We ran v2-sregTM on defect chalcopyrite manganese gallium selenide and found that its total magnetic moment per atom is 0.71 Bohr magnetons per atom. We ran PBEsol on Ta3Nb3As3Sb2P [C2, #5] (pressurized to 4 GPa) and found that its minimum optical phonon frequency ω_min at the Γ point (imaginary modes negative) is 83.37 cm-1. We ran WC on LiYSe2 [P-3m1, #164] and found that its orientationally averaged effective hole mass (harmonic average) is 0.410 mₑ. When Sr2TiRuO6 [I4/m, #87] (pressurized to 10 GPa) is calculated with r2SCAN, the total magnetic moment per atom is 0.20 Bohr magnetons per atom. When Y2NiZn [Amm2, #38] is calculated with r2SCAN+rVV10, the volume per atom is 21.5 Å³/atom. When LaAu4Ag2 [I4/mmm, #139] is calculated with r2SCAN+SOC, the volume per atom is 20.1 Å³/atom. We ran PET-OMat-S (machine-learned potential) on B3As2Sb [Imm2, #44] (under biaxial strain of -2.4% in the (010) plane) and found that its volume per atom is 14.8 Å³/atom. When MoRu3RhAl3 [Amm2, #38] is calculated with MACE-MPA-0 (machine-learned potential), the volume per atom is 14.0 Å³/atom. We ran HSE06 on Hf2Ta2CN3 [P4mm] (remark: without LO-TO splitting) and found that its ω_max(Γ) is 686 cm-1. We ran SCAN+rVV10 on Cs2Ag2SeTe [P-6m2, #187] (remark: doubtful: the gap is so narrow that the bands may be inverted) and found that its effective mass of electrons is 0.08 mₑ. When IrRu2 [Immm, #71] is calculated with HSE06, the heat of formation is 0.03 eV/atom. We ran r2SCAN on AgTeF6 [Fm-3m, #225] (+2.4% biaxial (111) strain at constant perpendicular cell length) and found that its N(E) within ~0.2 eV of EF is 0.203 states/eV per atom, its E_strain is 5.613 meV atom⁻¹ and its average in-plane stress (tensile positive) is 1.714 GPa. We ran PET-OMAD-S (machine-learned potential) on Sr3Au2Mg2P4 [P-3m1] and found that its heat of formation is -0.96 eV/atom. When HfPdCuSi2 [I-4m2, #119] is calculated with PET-OMat-S (machine-learned potential), the minimum optical phonon frequency ω_min at the Γ point (imaginary modes negative) is 104.6 cm-1. In experiments on CdS (P63mc), the volume is 25.12 Å³/atom (diffraction). We ran mBEEF on wurtzite CdS [P63mc] and found that its volume per atom is 25.8 Å³/atom. We ran LDA on Rb4CsH5 [R-3m] (remark: doubtful: it includes the strain energy of another functional's geometry) and found that its heat of formation is -0.28 eV/atom. We ran SOGGA11 on Rb2NaCe3S6 [C2/m] and found that its heat of formation is -1.41 eV/atom. When Sc2MoAl5 [I4mm, #107] is calculated with AM05, the N(E) within ~0.2 eV of EF is 0.480 states/eV per atom. When Sc2GaN3 [P-3m1, #164] (under biaxial strain of +1% in the (0001) plane) is calculated with HSE06, the calculated bandgap is 1.85 eV. When Zr2TiMoN4 [I4/mmm, #139] is calculated with SevenNet-0 (machine-learned potential), the bulk modulus is 262 GPa. We ran PBEsol on ordered Ga0.8Al0.2N [I-4m2, #119] (remark: without LO-TO splitting) and found that its ω_max(Γ) is 760 cm-1. We ran PBEsol on KNaS [P4/nmm, #129] and found that its effective mass of electrons is 0.32 mₑ. When SrAuNiZn [R3m, #160] is calculated with LDA (remark: doubtful: it includes the strain energy of another functional's geometry), the heat of formation is -0.28 eV/atom. When sodium lutetium sulfide [R-3m, #166] (under biaxial strain of -1.5% in the (0001) plane) is calculated with PBEsol, the E_strain is 3.916 meV atom⁻¹ and the average in-plane stress (tensile positive) is -2.019 GPa. When diyttrium carbide [P-3m1, #164] is calculated with HSE06 (remark: doubtful: it includes the strain energy of another functional's geometry), the E − E(R-3m) is 35.43 meV atom⁻¹. When Sc6InN7 [I4/mmm] is calculated with r2SCAN, the calculated lowest direct band-gap energy E_dir is 0.496 eV. We ran DD-RSH-CAM on Ag2PdF3Br [Amm2] and found that its calculated lowest direct band-gap energy E_dir is 3.676 eV. When SnGeSiO6 [P312, #149] is calculated with N12, the effective mass of electrons is 0.28 mₑ. We ran HSE06 on AuAgSn4 [P2/m, #10] and found that its volume per atom is 25.4 Å³/atom. When IrClBr3 [Cc, #9] is calculated with PBEsol (remark: doubtful: it includes the strain energy of another functional's geometry), the heat of formation is -0.43 eV/atom. When SrCaAg2Cu2Si4 [C222, #21] is calculated with HSE06, the N(E) within ~0.4 eV of EF is 0.261 states/eV per atom, the Hill-averaged shear modulus GH is 49.52 GPa, the modulus of elasticity (Hill average) is 123.6 GPa, the highest phonon frequency at q = 0 for the cell used in the calculation is 421.8 cm-1, the mixing enthalpy with respect to I-4m2 SrAgCuSi2 and I-4m2 CaAgCuSi2 is 4.086 meV atom⁻¹ and the polycrystalline Poisson's ratio ν (Hill average) is 0.248. We ran r2SCAN+D3(BJ) on zirconium difluoride [R3m, #160] and found that its calculated bandgap is 1.83 eV.